{"formula": "ZrSnO₄", "sg": "P2/c", "case": "wavelength: 193, thickness: 1200, diameter: 40, bias: 3, gap: HSE06, bands: semilocal", "xc": "a photodiode's simulation (drift-diffusion, with HSE06's gap and AMSET on r2SCAN's bands)", "quantum efficiency at 193 nm [%]": 100, "saturation current density [A/cm²]": 1343.8}
{"formula": "Rb₂TiAs₂", "sg": "Ibam", "xc": "HSE06 with spin-orbit coupling", "excess of the least direct gap over the band gap by HSE06 with spin-orbit coupling [eV]": 0.00, "narrowing of HSE06's band gap by spin-orbit coupling [eV]": 0.00}
{"formula": "ordered In₀.₇₅Al₀.₂₅P", "sg": "P4̄3m", "xc": "G0W0 with spin-orbit coupling", "calculated band gap [eV]": 2.10, "lab value": "In0.75Al0.25P (alloy, P63mc): band gap 2.05 eV (nanostructure, 300 K, cathodoluminescence)"}
{"formula": "Hf₃Co", "sg": "Cmcm", "xc": "DFT (r2SCAN)", "magnetic moment [μB per atom]": 0.00}
{"formula": "Rb₄HgGa₁₂Sb₆P₄", "sg": "I4̄3m", "case": "temperature: 900, bands: hse06, carriers: electrons, doping: 19", "xc": "r2SCAN's bands fitted to HSE06's (with spin-orbit coupling)", "band gap of the bands used, in HSE06 with spin-orbit coupling [eV]": 1.17}
{"formula": "PbMg₂O₄", "sg": "Pbam", "xc": "DFT (r2SCAN)", "volume [Å³ per atom]": 12.0}
{"formula": "CaPdO₃(011) slab", "sg": "Cmcm", "xc": "r2SCAN+rVV10", "surface energy [J/m²]": 1.72}
{"formula": "TiWO₅", "sg": "P2₁/c", "xc": "DFT (r2SCAN)", "density [g/cm³]": 6.58, "energy above competing phases [meV/atom]": 29, "cohesive energy [eV/atom]": 6.56}
{"formula": "Be4GeO6", "sg": "P3", "case": "carriers: electrons", "xc": "PBEsol, with HSE06's band energies", "acoustic phonons' share of the electrons' resistance, to the nearest 5% [%]": 15, "electrons' density-of-states mass on HSE06's bands [mₑ]": 0.54}
{"formula": "ZnBe₃Te₄", "sg": "I4̄2m", "xc": "DFT (r2SCAN)", "calculated least direct gap [eV]": 2.43}
{"formula": "MgZnSi2N4", "sg": "P21", "xc": "DD-r2SCANH with spin-orbit coupling", "calculated band gap [eV]": 5.99}
{"formula": "NbWS₄", "sg": "P6̄m2", "xc": "vdW-DF3-opt2", "volume [Å³ per atom]": 18.5}
{"formula": "Hf₂Nb₉Tc(110) slab", "sg": "P4/mmm", "xc": "DFT (r2SCAN)", "surface energy [J/m²]": 2.19}
{"formula": "InGaSe3", "sg": "Cm", "case": "(110) surface", "xc": "r2SCAN+rVV10", "surface energy [J/m²]": 0.49}
{"formula": "caesium metaphosphate", "sg": "P4̄2₁c", "case": "temperature: 300", "xc": "Boltzmann equation in PET-MAD, on a structure that the potential relaxed and DFT didn't", "mean width of the phonons, as a share of their frequency, at 300 K by the Boltzmann equation in a learned potential [%]": 9.90}
{"formula": "zinc-blende AlAs", "sg": "F-43m", "case": "(311) surface", "xc": "DFT (r2SCAN)", "remark": "may be polar", "surface energy [J/m²]": 1.14}
{"formula": "pseudobrookite Sc₂TiO₅", "xc": "hybrid DFT (HSE06)", "calculated least direct gap [eV]": 5.02}
{"formula": "La2SnTe7", "sg": "Cmmm", "xc": "vdW-DF-cx", "formation energy [eV per atom]": -0.92}
{"formula": "LiMgTiWO₆", "sg": "R3", "xc": "r2SCAN+rVV10, from the Fermi surface", "mean plasma frequency [eV]": 2.02}
{"formula": "Mg₂Fe₃GeSi₂N₈", "sg": "P1", "xc": "DFT (r2SCAN)", "shear modulus [GPa]": 86, "Young's modulus [GPa]": 223}
{"formula": "Lu₂O₂(O₂)", "sg": "C2/m", "case": "temperature: 300, mass of: Lu, mass: 88.9", "xc": "Boltzmann equation in the hybrid HSE06, with Lu's mass set to 88.9", "share of the lattice thermal conductivity that is tunnelling between modes at 300 K by the Boltzmann equation in HSE06, with one element's mass changed [%]": 0.84, "share of the heat-carrying phonons' scattering that is by four-phonon collisions at 300 K by the Boltzmann equation in HSE06, with one element's mass changed [%]": 2.8, "free path beyond which half of the heat is carried at 300 K by the Boltzmann equation in HSE06, with one element's mass changed [nm]": 57.5, "lattice thermal conductivity along a at 300 K by the Boltzmann equation in HSE06, with one element's mass changed [W/(m K)]": 22.51, "lattice thermal conductivity along b at 300 K by the Boltzmann equation in HSE06, with one element's mass changed [W/(m K)]": 21.43, "lattice thermal conductivity along c at 300 K by the Boltzmann equation in HSE06, with one element's mass changed [W/(m K)]": 17.95}
{"formula": "TeO2", "sg": "Pca21", "xc": "r2SCAN+D4", "formation energy [eV per atom]": -1.03, "lab value": "TeO2 (P41212): formation enthalpy -325.5 kJ/mol (298 K)"}
{"formula": "Sr₃Ca₂YAlSn₅O₁₈", "sg": "P2₁", "xc": "hybrid DFT (HSE06)", "calculated band gap [eV]": 4.19}
{"formula": "ZrIBr", "sg": "Pnnm", "case": "temperature: 900, bands: hse06, carriers: holes, doping: 19", "xc": "strained cells' levels (r2SCAN, without spin-orbit coupling)", "holes' deformation potential [eV]": 0.6}